First-principles data

With r2SCAN meta-GGA, we obtain for body-centered cubic tantalum metal (under biaxial strain of -0.5% in the (001) plane) a phonon-limited in-plane resistivity ρ_ab at room temperature of 14.02 μΩ·cm, an e-ph resistivity at room temperature (I ∥ c) of 14.27 μΩ·cm, a λ of 1.016 and a 300 K electron mean free path of 3.404 nm. Measurements on unstrained Ta (Im-3m) find an electron–phonon coupling constant of 0.78 (inversion of superconducting tunnelling spectra). Measurements on unstrained Ta (bcc, Im-3m) find a resistivity of 12.5 μΩ cm (298 K). Measurements on unstrained Ta (body-centered cubic, Im-3m) find a resistivity of 13.5 μΩ cm (293 K).
Calculations on gamma-cuprous bromide with GFN1-xTB (tight binding) yield an atomic volume of 24.5 A^3/atom. Experimentally, it has a volume of 23.03 Å³/atom (diffraction).